First-principles data

1. Zr$_{5}$Cu$_{4}$Al (space group P4/mmm): r2SCAN meta-GGA average volume per atom 17.7 Å³/atom
2. K$_{2}$TeCl$_{5}$ (space group Cmcm): r2SCAN+rVV10 average volume per atom 35.9 Å³/atom
3. ScZrTe (space group P4/nmm): r2SCAN meta-GGA average volume per atom 22.8 Å³/atom
4. Zr$_{2}$WRu$_{5}$B$_{2}$ (space group P4/mbm): r2SCAN meta-GGA average volume per atom 13.6 Å³/atom
5. Sb4AsTe7 (space group P-3m1): r2SCAN+rVV10 average volume per atom 31.5 Å³/atom
6. NaTlPuBr$_{6}$ (space group P$\bar{3}$1c): r2SCAN+rVV10 average volume per atom 35.5 Å³/atom
7. La$_{4}$NSe$_{2}$S (space group P2/m): r2SCAN+rVV10 average volume per atom 24.9 Å³/atom
8. SrIrZn$_{3}$ (space group C2/m): r2SCAN meta-GGA average volume per atom 19.6 Å³/atom
9. Hf$_{2}$Mo$_{3}$Al$_{4}$ (space group Fmmm): r2SCAN meta-GGA average volume per atom 17.3 Å³/atom
10. 3R-silver nickelate (space group R$\bar{3}$m): r2SCAN+U average volume per atom 11.5 Å³/atom; vs experiment: volume 11.45 Å³/atom (diffraction)
11. terbium oxytelluride (space group I4/mmm): r2SCAN meta-GGA average volume per atom 19.3 Å³/atom; vs experiment: volume 19.32 Å³/atom (diffraction)
12. RbUOsO$_{6}$ (space group Imma): r2SCAN meta-GGA average volume per atom 16.7 Å³/atom